DFT results

compound & symmetry & system & functional & result & experimental value \\
\hline
BaCuAlH6 & F-43m & - & PBEsol & a-axis length 7.412 Å; density 3.816 g/cc; ⟨d$_{NN}$⟩ 1.927 Å & - \\
tetragonal Ti$_{4}$RuFe$_{3}$ & #123 & - & r2SCAN & a-axis length 2.977 Å; c-axis length 11.90 Å; density 7.245 g/cc; ⟨d$_{NN}$⟩ 2.570 Å & - \\
triclinic C$_{18}$H$_{10}$Cl$_{2}$ & #2 & under 2 GPa & r²SCAN+D3(BJ) & a-axis length 3.558 Å; lattice parameter b 8.305 Å; c-axis length 19.03 Å; density 1.778 g/cc; ⟨d$_{NN}$⟩ 1.206 Å; minimum distance from H to its nearest neighbors 1.079 Å & C18H10Cl2 (P-1): a = 3.861, b = 8.664, c = 19.686 Å (single crystal, 293 K, single-crystal X-ray diffraction, on the paper's own axes) \\
monoclinic C$_{6}$I$_{6}$ & #14 & - & HSE06+D3 & a-axis length 8.965 Å; lattice parameter b 4.471 Å; c-axis length 18.01 Å; density 4.275 g/cc; ⟨d$_{NN}$⟩ 1.746 Å; lattice parameter β (conventional cell) 116.2 degrees & a = 8.87, b = 4.29 Å (on the paper's own axes) \\
trigonal MnN$_{2}$Se$_{2}$ & #164 & biaxially strained by -1.5% in the (0001) plane & r²SCAN+rVV10 & a-axis length 3.479 Å; c-axis length 9.968 Å; density 3.830 g/cc; ⟨d$_{NN}$⟩ 1.923 Å; minimum distance from N to its nearest neighbors 1.108 Å; d$_{max}$ from N to its first coordination shell 1.108 Å & - \\
orthorhombic Ti$_{2}$Ni$_{3}$ & #63 & [100] axis strained uniaxially by +3% & r2SCAN & a-axis length 13.66 Å; lattice parameter b 4.370 Å; c-axis length 4.284 Å; density 7.058 g/cc; ⟨d$_{NN}$⟩ 2.455 Å; minimum distance from Ni to its nearest neighbors 2.428 Å & - \\
trigonal TiWS$_{2}$Se$_{2}$ & #164 & biaxially strained by +1% in the (0001) plane & r²SCAN+D3(BJ) & a-axis length 3.341 Å; c-axis length 25.02 Å; density 6.231 g/cc; ⟨d$_{NN}$⟩ 2.465 Å; minimum distance from Ti to its nearest neighbors 2.409 Å; d$_{max}$ from Ti to its first coordination shell 2.556 Å & - \\
tetragonal SrCuSF & #129 & [001] axis strained uniaxially by -3.6% & HSE06 & a-axis length 4.003 Å; c-axis length 8.376 Å; density 5.004 g/cc; ⟨d$_{NN}$⟩ 2.437 Å; minimum distance from Cu to its nearest neighbors 2.419 Å; d$_{max}$ from Cu to its first coordination shell 2.419 Å & unstrained SrCuSF (P4/nmm): a = 3.957, c = 8.66 Å (diffraction) \\
ScCr5N6 & C2/m & at 4 GPa & r2SCAN & a-axis length 5.162 Å; lattice parameter b 8.939 Å; c-axis length 5.159 Å; density 5.755 g/cc; ⟨d$_{NN}$⟩ 2.054 Å; average Cr-site bond length (6 nearest neighbors) 2.093 Å & - \\
hexagonal CrN$_{2}$ & #194 & - & r2SCAN & a-axis length 2.724 Å; c-axis length 7.343 Å; density 5.631 g/cc; ⟨d$_{NN}$⟩ 1.542 Å & a = 2.747, c = 7.367 Å (synchrotron X-ray diffraction at 0.1 MPa) \\
hexagonal ZnPo & #186 & biaxially strained by +3% in the (0001) plane & r2SCAN & a-axis length 4.596 Å; c-axis length 7.229 Å; density 6.890 g/cc; ⟨d$_{NN}$⟩ 2.749 Å; minimum distance from Zn to its nearest neighbors 2.749 Å; d$_{max}$ from Zn to its first coordination shell 2.791 Å & unstrained ZnPo (sphalerite, F-43m): density = 7.2 g/cm³ \\
InAlSb2 & R3m & -2% biaxial strain in the (0001) plane & r2SCAN & a-axis length 4.411 Å; c-axis length 22.32 Å; density 5.104 g/cc; ⟨d$_{NN}$⟩ 2.697 Å; minimum distance from Al to its nearest neighbors 2.665 Å; d$_{max}$ from Al to its first coordination shell 2.688 Å & - \\
trigonal Hf$_{4}$SnS$_{4}$Se$_{6}$ & #156 & - & r²SCAN+rVV10 & a-axis length 3.714 Å; c-axis length 30.48 Å; density 6.543 g/cc; ⟨d$_{NN}$⟩ 2.615 Å; minimum distance from Hf to its nearest neighbors 2.545 Å; d$_{max}$ from Hf to its first coordination shell 2.671 Å & - \\
monoclinic KAgHgS$_{2}$ & #12 & biaxially strained by -1.5% in the (010) plane & HSE06 & a-axis length 15.60 Å; lattice parameter b 4.214 Å; c-axis length 8.748 Å; density 4.987 g/cc; ⟨d$_{NN}$⟩ 2.614 Å; minimum distance from Hg to its nearest neighbors 2.435 Å & - \\
tetragonal CoB & #141 & - & r2SCAN & a-axis length 2.929 Å; c-axis length 14.25 Å; density 7.578 g/cc; ⟨d$_{NN}$⟩ 1.920 Å; minimum distance from B to its nearest neighbors 1.802 Å; d$_{max}$ from B to its first coordination shell 1.802 Å & CoB (orthorhombic, Pnma): density = 7.25 g/cm³ \\
monoclinic Sn$_{3}$Pb$_{3}$STe$_{5}$ & #8 & biaxially strained by -2.4% in the (001) plane & HSE06 & a-axis length 23.11 Å; lattice parameter b 4.383 Å; c-axis length 8.014 Å; density 7.177 g/cc; ⟨d$_{NN}$⟩ 2.986 Å; minimum distance from Sn to its nearest neighbors 2.623 Å & - \\